First-principles data

Crystal & Symmetry & Method & Cell volume per atom [Å³ per atom] & lab value \\
\hline
2H-niobium(IV) telluride & - & r2SCAN+D3(BJ) & 27.2 & NbTe2 (C2/m): volume 26.20 Å³/atom (diffraction) \\
InZnTm & P6$_{3}$/mmc & DFT-PBEsol & 21.9 & - \\
Co$_{8}$InGeAl$_{6}$ & Fmmm & MACE-MPA-0 (machine-learned potential) & 12.1 & - \\
BaTeBr & Immm & PET-OMAD-S (machine-learned potential) & 36.8 & - \\